[HSE06] AcVO4 (P21/c): theoretical direct band gap = 5.42 eV
[HSE06] K3Li2AlGe2S8 (P1): theoretical direct band gap = 4.20 eV
[HSE06] Ge3SiO8 (C2/m): theoretical direct band gap = 4.44 eV, theoretical E_g (with SOC) = 4.44 eV
[r2SCAN+U] Be19CrO20 (P-4m2): theoretical direct band gap = 1.94 eV
[HSE06] SrMgBiH (P4/nmm): theoretical direct band gap = 1.44 eV, ρ = 5.54 g/cm³, decomposition energy ΔE_d (compound minus competing phases) = -9 meV atom⁻¹
[HSE06] Pb2HfTiO6 (R3): theoretical direct band gap = 4.00 eV, theoretical E_g (with SOC) = 3.25 eV
[r2SCAN+rVV10] PtGeS (P213): theoretical direct band gap = 1.59 eV
[HSE06] Tm2O3 (C2/m) (remark: 4f levels left out): theoretical direct band gap = 5.94 eV, theoretical E_g (with SOC) = 5.74 eV; vs experimental value: Tm2O3 (Ia-3): band gap = 5.4 eV (optical edge)
[r2SCAN+U] CuBe4O4F (P-3m1): theoretical direct band gap = 3.33 eV
[HSE06] Na2Ca(O2)2 (Immm): theoretical direct band gap = 3.95 eV
[HSE06] BeZr6Cl12 (P-1): theoretical direct band gap = 1.70 eV
[HSE06] HgIBr (Cmc21): theoretical direct band gap = 2.90 eV; vs experimental value: HgIBr (alloy, Cmc21): band gap = 2.7 eV (approximate absorption edge from UV-vis diffuse reflectance)
[HSE06] NaGa3(N3)N3 (Pmn21): theoretical direct band gap = 3.31 eV
[HSE06] Ti2PoO6 (C2/c): theoretical direct band gap = 3.31 eV, theoretical E_g (with SOC) = 2.57 eV, ρ = 6.16 g/cm³, decomposition energy ΔE_d (compound minus competing phases) = 14 meV atom⁻¹
[HSE06] Ba3Al2Sb4 (C2/m): theoretical direct band gap = 0.72 eV, ρ = 4.81 g/cm³, decomposition energy ΔE_d (compound minus competing phases) = 45 meV atom⁻¹
[HSE06+D3] KZnInSbAs (Pnma): theoretical direct band gap = 0.52 eV, ρ = 5.20 g/cm³, decomposition energy ΔE_d (compound minus competing phases) = -2 meV atom⁻¹
[HSE06] Cu2CdGeTe2S2 (C2): theoretical direct band gap = 1.05 eV
[HSE06] NiPtSe2Br2 (P-3m1): theoretical direct band gap = 2.01 eV
[HSE06] BaFe2N2 (Cmmm): theoretical direct band gap = 0.36 eV
[HSE06] BaCu2S2 (I4/mmm): theoretical direct band gap = 1.45 eV, theoretical E_g (with SOC) = 1.44 eV; vs experimental value: BaCu2S2 (α, Pnma): band gap = 2.3 eV
[HSE06] Pb3AuSbS5 (Cm): theoretical direct band gap = 1.08 eV
[r2SCAN] HgCdTe2 (R3m): theoretical direct band gap = 0.14 eV
[HSE06] K2GaAlSe4 (C2/c): theoretical direct band gap = 3.10 eV
[HSE06] In2SeS2 (R-3m): theoretical direct band gap = 1.40 eV